DFT results

When Cs2SiCl6 (Fm-3m) is calculated with evGW@r2SCAN, the calculated smallest direct gap is 7.278 eV.

When MgP2O6 (P-31m) (lattice fixed to that of MgAs2O6) is calculated with HSE12s, the calculated smallest direct gap is 6.226 eV.

When ScLiS2 (P-3m1) is calculated with TASK, the calculated smallest direct gap is 3.259 eV.

We ran r2SCAN+D3(BJ) on AsSI (P2_1/m) and found that its calculated smallest direct gap is 1.731 eV.

In the lab, unstrained CuAlTe2 (I-42d) shows a band gap of 2.06 eV. We ran WC on CuAlTe2 (I-42d) (-2.4% biaxial strain in the (001) plane) and found that its calculated smallest direct gap is 1.167 eV.

When HgCu2SiSe4 (I-42m) ((001) plane strained biaxially by -4.5%, remaining dimensions unchanged) is calculated with HSE06, the calculated smallest direct gap is 1.412 eV, the energy relative to the unstrained cell is 45.72 meV/atom and the mean in-plane stress, positive in tension is -7.946 GPa.

When Rb3Al2GaBi3H3 (R3) (+3% uniaxial strain along [1-100], other dimensions held) is calculated with GGA-PBEsol (remark: doubtful: the gap is so narrow that the bands may be crossed or inverted), the calculated smallest direct gap is 0.136 eV.

We ran HISS on Al2In2PAs3 (R3m) and found that its calculated smallest direct gap is 2.004 eV.

When HfSnF6 (Fm-3m) is calculated with HSE06, the calculated smallest direct gap is 5.840 eV.

When AcMgGeBr (R-3m) (under 1.5 GPa) is calculated with HSE06+D3(BJ), the calculated smallest direct gap is 1.481 eV.

Experimentally, unstrained GaN (2H, P63mc) has a band gap of 3.4 eV. When GaN ((10-10) biaxial strain, ε = +1%) is calculated with TM (remark: doubtful: the cell may not be fully relaxed), the calculated smallest direct gap is 1.753 eV.

We ran SCAN+rVV10 on B4PAs2Sb (Pmm2) (+1% biaxial strain in the (100) plane) and found that its calculated smallest direct gap is 0.852 eV.

When CuMgAs (P6_3/mmc) is calculated with HSE12s (remark: doubtful), the calculated smallest direct gap is 0.445 eV.

When BaNaSeF (P4/nmm) is calculated with GW (G0W0 from HSE06), the calculated smallest direct gap is 4.952 eV.

When TaAlO4 (P2/c) is calculated with DD-RSH-CAM, the calculated smallest direct gap is 6.943 eV.

When BaCa2Br6 (P-31m) (+1.2% uniaxial strain along [0001]) is calculated with DD-RSH-CAM, the calculated smallest direct gap is 7.658 eV.

We ran HSEsol on Be4Na4AsP3 (I4mm) (under 9 GPa) and found that its calculated smallest direct gap is 2.189 eV.

When GeSb2Se4 (R-3m) (-1.5% uniaxial strain parallel to [0001]) is calculated with PBE0, the calculated smallest direct gap is 0.851 eV.

We ran CAM-B3LYP on PbLaAgSeTe2 (Cmcm) and found that its calculated smallest direct gap is 4.421 eV.

We ran HSE06 on Zn2Mg2S3Se (Pm) (+1.6% uniaxial deformation along [010], cell otherwise fixed) and found that its calculated smallest direct gap is 3.369 eV.

When K4HClBr2 (P2/m) ((001) biaxial strain, ε = +1.5%) is calculated with M06-SX, the calculated smallest direct gap is 5.151 eV.

We ran r²SCAN on Sc3CuO6 (P-1) (+3% biaxial strain in the (010) plane) and found that its calculated smallest direct gap is 1.092 eV.

We ran AK13 on ScKO2 (P6_3/mmc) and found that its calculated smallest direct gap is 5.142 eV.

We ran HSE06 on Rh2HgO4 (Fd-3m) and found that its calculated smallest direct gap is 2.393 eV.

We ran GFN1-xTB (tight binding) on GeSi7 (P3m1) ((10-10) plane strained biaxially by -1.5%, remaining dimensions unchanged) and found that its calculated smallest direct gap is 0.801 eV.

We ran r2SCAN+D3(BJ)-ATM+SOC on Y2CSe (P63/mmc) (remark: doubtful: the gap is so narrow that the bands may be crossed or inverted) and found that its calculated smallest direct gap is 0.605 eV.

We ran LDA on Rb4ClBr3 (Pm-3m) (+2.4% uniaxial strain along [110], other dimensions held) and found that its calculated smallest direct gap is 3.878 eV.

In the lab, unstrained VScO4 (I41/amd) shows an optical gap of 3.49 eV (77 K, lowest band of the luminescence excitation spectrum). When VScO4 (P2/c) (-0.8% uniaxial strain parallel to [010]) is calculated with MN15-L, the calculated smallest direct gap is 2.860 eV.

When GaIn3Sc3N7 (R3m) is calculated with HSE03, the calculated smallest direct gap is 1.832 eV.

When AlAsO4 (Cmcm) is calculated with v2-sregTM, the calculated smallest direct gap is 3.364 eV.

We ran r2SCAN0 on Cs3Cl2Br (P-3m1) and found that its calculated smallest direct gap is 6.638 eV.

When CsNaCdSe2 (I-4m2) is calculated with DSH, the calculated smallest direct gap is 2.810 eV.